DFT (LDA) run on MgLaCu2P2 [P-3m1, No. 164] finished: computed band gap = 0.00 eV
DFT-HSE06 run on BaScAu2 [P4/mmm, No. 123] finished: computed band gap = 0.00 eV
DFT-HSE06 run on GaPbIO6 [P312, No. 149], +0.5% biaxial strain parallel to (0001) finished: computed band gap = 3.01 eV
PBEsol+DMFT run on MnIr5 [Cmmm, No. 65] finished: computed band gap = 0.00 eV
HISS run on ZrSnS4 [P2/m, No. 10] finished: computed band gap = 1.12 eV
HLE16 run on CuPt-ordered Ga0.5Al0.5As, +0.75% biaxial strain parallel to (0001) finished: computed band gap = 1.09 eV
HISS run on ordered ScCuSTe0.5Se0.5 [Cm, No. 8] finished: computed band gap = 1.58 eV
DFT-HSE06 run on ordered Y2Se2.5S0.5 [P-1, No. 2] finished: computed band gap = 1.93 eV
DFT-HSE06 run on NbRhCo2Ni2 [Imm2, No. 44] finished: computed band gap = 0.00 eV
evGW0@r²SCAN run on Ba2ScAsO6 [Fm-3m, No. 225] finished: computed band gap = 5.52 eV
AM05 run on Mg2Zn3Al [R-3m, No. 166], ε_biax = +1.6% in the (0001) plane, all other strains zero finished: computed band gap = 0.00 eV
DFT (LDA) run on zinc-blende GaAs [F-43m], +2.25% shear strain between [110] and [001] finished: computed band gap = 0.36 eV [experiment: unstrained GaAs (zincblende, F-43m): band gap 1.42 eV (298 K)]
HSE06+D3(BJ) run on SnWMoS6 [Cm, No. 8], uniaxial strain ε = +2% along [010] finished: computed band gap = 0.95 eV
DD-r²SCANH run on KMg4As3 [R-3m, No. 166] finished: computed band gap = 2.01 eV
DFT-r2SCAN run on L12 Ni3Fe [Pm-3m] finished: computed band gap = 0.00 eV
PBE0-1/3 run on SrSnSO6 [P312, No. 149] finished: computed band gap = 6.55 eV
DFT-HSE06 run on KLiSe [P-6m2, No. 187] finished: computed band gap = 3.18 eV
DFT-HSE06 run on double perovskite Ba2YSbO6 finished: computed band gap = 5.83 eV
GW (G₀W₀@PBEsol) run on Cs2Bi2O5 [P1, No. 1] finished: computed band gap = 2.88 eV
CAM-B3LYP run on GeSi9 [Imm2] finished: computed band gap = 4.00 eV
mBJ run on magnesium metagermanate ilmenite, uniaxial strain ε = +0.5% along [0001] finished: computed band gap = 5.98 eV [experiment: unstrained MgGeO3 (Pbca): optical gap 5.68 eV (polycrystal, 295 K, diffuse reflectance)]
DFT-HSE06 run on AgAuS2 [C2/m, No. 12] finished: computed band gap = 0.59 eV
rVV10 run on GaGeSbSe4 [R3m, No. 160], using the ScGeSbSe4 cell parameters finished: computed band gap = 0.00 eV
DD-r²SCANH+SOC run on MgAl2GeO6 [R3, No. 146] finished: computed band gap = 8.24 eV